LiSrF₃ in R3̄c, #167 by HSE -> mean atomic volume 11.6 Å3/atom
Li₄Mn₅O₉ in P1, #1 by r²SCAN -> mean atomic volume 9.2 Å3/atom
ZrCoGe in Pnma, #62 by r²SCAN -> mean atomic volume 15.6 Å3/atom
LaCo₄Ni₅Zn₄ in I4/mcm, #140 by r²SCAN -> mean atomic volume 13.2 Å3/atom
Pb₂Hg₃CrO₈ in P2₁/c, #14 by r2SCAN+rVV10 -> mean atomic volume 16.2 Å3/atom [experiment: volume = 16.86 Å³/atom (293 K, diffraction)]
Sr₂CoSbO₆ in P2₁/c, #14 by r²SCAN -> mean atomic volume 12.4 Å3/atom
MgMo(OH)₆ in P1, #1 by r2SCAN+U+rVV10 -> mean atomic volume 7.8 Å3/atom
NaTcO₃ in Pnma, #62 by GGA-PBEsol -> mean atomic volume 11.0 Å3/atom
Na2NiMn4Cl13 in P-1 by r2SCAN+U -> mean atomic volume 24.3 Å3/atom
RbCrCl₃ in C2/c, #15 by r2SCAN+rVV10 -> mean atomic volume 25.7 Å3/atom
K₂Mn₃FeAs₄ in P4₂/mcm, #132 by r²SCAN -> mean atomic volume 22.8 Å3/atom
Rb3Pt2Au5 in Cmmm by r²SCAN -> mean atomic volume 26.3 Å3/atom
Ta₃IrB₆ in P2₁/m, #11, NM calculation by GGA-PBE -> mean atomic volume 9.9 Å3/atom
La₃Ti₄O₁₂ in Pm, #6 by GGA-PBE -> mean atomic volume 12.6 Å3/atom
Sr₂ZnO₂Cl₂ in I4/mmm, #139 by HSE -> mean atomic volume 18.2 Å3/atom
CsIr2GeSi in I4mm by r²SCAN -> mean atomic volume 24.6 Å3/atom